Calculated properties

1. CaCdO2 [P4/mmm]: r2SCAN calculated direct gap Eg,dir 1.855 eV; vs experiment: Cd0.5Ca0.5O (alloy, Fm-3m): optical gap 2.83 eV
2. Mg2Ga2O5 [R3m]: PBEsol+U calculated direct gap Eg,dir 2.451 eV
3. ZnSiN2 [R3m], +2.25% shear strain between [1-100] and [0001]: HSE06 calculated direct gap Eg,dir 2.022 eV
4. SnZrCl6 [R-3], cell parameters taken from SnZrBr6: rSCAN calculated direct gap Eg,dir 2.911 eV